DFT results

- HfS₂ (space group #87): HSE06 computed band gap 2.1 eV [observed: HfS2 (1T, CdI2-type, P-3m1): band gap = 1.99 eV (300 K, optical absorption)]
- CuInTe₂ (space group #160): r2SCAN formation energy -0.3 eV per atom [observed: CuInTe2 (I-42d): formation enthalpy = -107.1 kJ/mol]
- K₂Bi₂O₂SSe (space group #99): rev-vdW-DF2 hole mass (harmonic mean over directions) 1.030 m_e
- Ta₂Pd (space group #139): PBEsol (remark: doubtful: the cell is unstable against strain in DFT) elastic constant C11 335.7 GPa, elastic constant C12 152.1 GPa, elastic constant C13 160.9 GPa, elastic constant C33 362.4 GPa, elastic constant C44 73.77 GPa
- NbCo5 (space group Cmmm), on the lattice of NbIr5: HSE12s net magnetic moment 1.8 μB per atom
- Hf3NbCN3 (space group I4mm): PET-OMat-S (machine-learned potential) lowest optical phonon at the zone centre (negative if imaginary) 121.2 cm⁻¹
- Zr₄PtCu (space group #123): PBEsol volume 19 Å³ per atom
- Ba₆ZrSe₅S₃ (space group #42): PET-OMAD-S+D3(BJ) (machine-learned potential) volume 33 Å³ per atom
- SrIrSi (space group #129): PBEsol (remark: without LO-TO splitting) highest zone-center phonon frequency 377 cm⁻¹
- Ba2V2O7 (space group C2/m): PBEsol hole mass (harmonic mean over directions) 2.725 m_e, highest zone-centre vibration of the computed cell 896.2 cm⁻¹
- Ca2N2F (space group C2/c), -2% biaxial strain in the (001) plane: PBEsol density of states within about 0.2 eV of the Fermi level 0.284 states/eV per atom, energy relative to the unstrained cell 4.684 meV/atom, mean in-plane stress, positive in tension -2.598 GPa
- Ga5P4As (space group I-4): GFN1-xTB (tight binding) (remark: without LO-TO splitting) highest zone-center phonon frequency 339 cm⁻¹
- CuAuMnGeSe4 (space group I-4): HSE06 (remark: doubtful) computed band gap 0.6 eV
- V5In (space group Cmmm): HSE06 (remark: doubtful: it includes the strain energy of another functional's geometry) formation energy 0.0 eV per atom
- KPSSe₂ (space group #71): HSE06 computed band gap 2.1 eV
- BaAlGaO₄ (space group #1): r2SCAN bulk modulus 83 GPa
- LuCu₄In (space group #216), under biaxial strain of +3.6% in the (001) plane, other dimensions fixed: HSE06 (remark: without LO-TO splitting) highest zone-center phonon frequency 227 cm⁻¹
- Sr₂MgAlIn₂ (space group #1): LDA density of states within about 0.4 eV of the Fermi level 0.440 states/eV per atom
- LiZnPSe4 (space group I-4): MACE-MPA-0 (machine-learned potential) volume 26 Å³ per atom
- Ni₃Zn (space group #123): MACE-MPA-0 (machine-learned potential) lowest optical phonon at the zone centre (negative if imaginary) 142.4 cm⁻¹
- PbAl₄Sb₄S (space group #160), in the unit cell of CdAl₄Sb₄S: HSE06 mean distance to the nearest neighbour 2.562 Å, mean distance from the Pb site to its 4 nearest neighbours 2.821 Å
- V₆C₃N (space group #146): r2SCAN formation energy -0.8 eV per atom
- GeBi₂Te₄ (space group #166), +0.75% uniaxial strain parallel to [11̄00]: GFN1-xTB (tight binding) volume 28 Å³ per atom [observed: unstrained GeBi2Te4 (R-3m): volume = 29.61 Å³/atom (diffraction)]
- K₂PbSe₂ (space group #164): HSE06 computed band gap 1.8 eV
- CaTlSbBr₂Cl₄ (space group #5): CAM-B3LYP computed band gap 6.3 eV
- Hf₂Al (space group #189), in the unit cell of Ti₂Al: r2SCAN lowest optical phonon at the zone centre (negative if imaginary) 120.0 cm⁻¹
- Y₃Rh₂Ag (space group #123), under biaxial strain of -0.75% in the (001) plane: PBEsol volume 20 Å³ per atom
- Hg₂SnPbAs₄ (space group #121), in the unit cell of Hg₂SnGeAs₄: r2SCAN (remark: without LO-TO splitting) highest zone-center phonon frequency 244 cm⁻¹
- HfNb (space group #227): rev-vdW-DF2 volume 20 Å³ per atom
- CaZn₃W₄O₁₆ (space group #3): HSE06 computed smallest direct gap 4.701 eV
- Zr₃As₄ (space group #220): r2SCAN density 6.993 g/cm³, mean distance to the nearest neighbour 2.788 Å, lattice constant a 8.166 Å, mean distance from the As site to its 9 nearest neighbours 2.910 Å
- TiSiO4 (space group I-4), +1.5% biaxial strain in the (001) plane: MACE-MPA-0 (machine-learned potential) (remark: doubtful: it relaxed to a cell whose proportions differ from the given one's by over 8%) energy relative to the unstrained cell 10.06 meV/atom, mean in-plane stress, positive in tension -1.887 GPa